Task: estimate the PET-OMat-S (machine-learned potential) result for CsCl-type HgMn (Pm-3m) (-1% uniaxial strain along [001]).
Answer: volume per atom 18.5 Å^3/atom
When unstrained HgMn (Pm-3m) is measured, the volume is 18.38 Å³/atom (diffraction).

Task: estimate the MACE-MPA-0 (machine-learned potential) result for wurtzite cadmium telluride (P6_3mc).
Answer: volume per atom 36.9 Å^3/atom
As measured, CdTe (F-43m) has a volume of 34.01 Å³/atom (diffraction).

Task: estimate the DFT (r2SCAN) result for cubic FeBiO3.
Answer: volume per atom 11.6 Å^3/atom
Experiment gives FeBiO3 (R3c) a volume of 12.40 Å³/atom (10 K, diffraction).

Task: estimate the MACE-MPA-0 (machine-learned potential) result for hexagonal Ba3PbTa2O9 (P6_3/mmc).
Answer: volume per atom 17.3 Å^3/atom

Q: What does DFT (PBE) give for monoclinic IrNi3Si4 (Pm) (-2% biaxial strain in the (100) plane)?
A: The volume per atom is 12.6 Å^3/atom.

Task: estimate the PET-OMat-S (machine-learned potential) result for rock salt lanthanum monosulfide (Fm-3m).
Answer: volume per atom 25.4 Å^3/atom
As measured, it has a volume of 25.08 Å³/atom (diffraction).

Q: What does PET-MAD-S 1.6 (machine-learned potential) give for half-Heusler MgCuSn?
A: The volume per atom is 19.7 Å^3/atom.
Experiment gives it a volume of 20.09 Å³/atom (diffraction).

Q: What does PBE+D3(BJ) give for rutile tin dioxide (-1% biaxial strain in the (001) plane)?
A: The volume per atom is 12.1 Å^3/atom.
In the lab, unstrained SnO2 (P42/mnm) shows a volume of 11.92 Å³/atom (diffraction).

Q: What does DFT (PBE) give for ZrMoO5 (Pm) (-0.5% biaxial strain in the (010) plane)?
A: The volume per atom is 13.9 Å^3/atom.

Task: estimate the DFT (PBE) result for orthorhombic LaTiSi2 (Pmn2_1) (+0.5% biaxial strain in the (001) plane).
Answer: volume per atom 20.0 Å^3/atom

Task: estimate the PET-OMat-S (machine-learned potential) result for rhombohedral LiFeC2O6 (R32).
Answer: volume per atom 10.1 Å^3/atom

Q: What does MACE-MPA-0 (machine-learned potential) give for orthorhombic ZnSn2O5 (Cmcm)?
A: The volume per atom is 13.5 Å^3/atom.

Q: What does DFT (PBEsol) give for orthorhombic Li2Cu2NCl (Immm) (+1.5% biaxial strain in the (010) plane)?
A: The volume per atom is 16.2 Å^3/atom.

Task: estimate the DFT (PBEsol) result for trigonal PbSiGe2 (P3m1) (-1.6% uniaxial strain along [1-100]).
Answer: volume per atom 25.8 Å^3/atom

Task: estimate the DFT (r2SCAN) result for face-centered cubic rhodium.
Answer: volume per atom 14.0 Å^3/atom
Experimentally, it has a volume of 13.75 Å³/atom (diffraction).

Q: What does DFT (PBEsol) give for LiTiV2O6 (Cm) (-0.8% biaxial strain in the (100) plane)?
A: The volume per atom is 10.2 Å^3/atom.

Task: estimate the DFT (PBE) result for Ba2ZrHfO6 (P4/mmm) (started as P4/mmm).
Answer: volume per atom 15.0 Å^3/atom

Q: What does PET-OMat-S (machine-learned potential) give for orthorhombic VHfTa2Si2 (Amm2) (at 6 GPa)?
A: The volume per atom is 15.8 Å^3/atom.

Q: What does RPBE give for trigonal In4PAsSb2 (P3m1) (-1.5% biaxial strain in the (0001) plane)?
A: The volume per atom is 32.5 Å^3/atom.

Task: estimate the DFT (LDA) result for alpha-V2O5 (Pmmn) (at 2 GPa).
Answer: volume per atom 11.4 Å^3/atom
In the lab, V2O5 (Pmmn) at ambient pressure shows a volume of 12.80 Å³/atom (292 K, diffraction).

Q: What does MACE-MPA-0 (machine-learned potential) give for MgPb2S2Se (Imm2)?
A: The volume per atom is 25.2 Å^3/atom.

Task: estimate the DFT (PBEsol) result for brannerite-type ZnV2O6 (C2/m) (-2.4% uniaxial strain along [010]) (remark: doubtful: the cell isn't fully relaxed).
Answer: volume per atom 10.9 Å^3/atom
Experiment gives unstrained ZnV2O6 (C2) a volume of 11.07 Å³/atom (diffraction).

Task: estimate the DFT (LDA) result for 1T-hafnium diselenide (+1.5% biaxial strain in the (0001) plane).
Answer: volume per atom 23.9 Å^3/atom

Q: What does vdW-DF-C09 give for cubic perovskite BaMoO3 (-2% biaxial strain in the (110) plane)?
A: The volume per atom is 12.8 Å^3/atom.

Task: estimate the DFT (PBEsol) result for trigonal CdCuO2 (P3m1) (+0.8% uniaxial strain along [0001]).
Answer: volume per atom 13.5 Å^3/atom

Task: estimate the MACE-MPA-0 (machine-learned potential) result for tetragonal ScHfCu2 (P4/mmm) (+0.5% uniaxial strain along [100]).
Answer: volume per atom 17.1 Å^3/atom

Task: estimate the PBE+D3(BJ) result for TlGaTe2 (P-6m2).
Answer: volume per atom 33.1 Å^3/atom
Experiment gives TlGaTe2 (I4/mcm) a volume of 30.48 Å³/atom (diffraction).

Task: estimate the optB88-vdW result for trigonal SnTi2MoS8 (P3m1).
Answer: volume per atom 20.1 Å^3/atom

Q: What does DFT (PBE) give for orthorhombic AgInSeTe (I2_12_12_1) (-1.6% biaxial strain in the (001) plane)?
A: The volume per atom is 31.6 Å^3/atom.

Q: What does DFT (PBE) give for rhombohedral LaCuPCl (R3m)?
A: The volume per atom is 32.2 Å^3/atom.

Task: estimate the DFT (PBE) result for tetragonal Li2TaNbO6 (P4/m) (at 1.5 GPa).
Answer: volume per atom 11.5 Å^3/atom

Q: What does DFT (PBEsol) give for rhombohedral In5Sn (R32)?
A: The volume per atom is 25.8 Å^3/atom.